First-principles data

Formula & Symmetry & System & Functional & Average volume per atom [Å^3/atom] & observed \\
\hline
Ge3C & No. 166 & +0.8% biaxial strain in the (0001) plane & DFT-PBEsol & 17.4 & - \\
2H-Au & - & started as hcp & EAM (force field) & 16.8 & volume = 17.77 Å³/atom (diffraction) \\
NaRhSe2 & R3m & - & PET-OMat-S (machine-learned potential) & 21.1 & - \\
Heusler HfCo2Sn & No. 225 & - & DFT (r2SCAN) & 15.0 & volume = 15.03 Å³/atom (diffraction) \\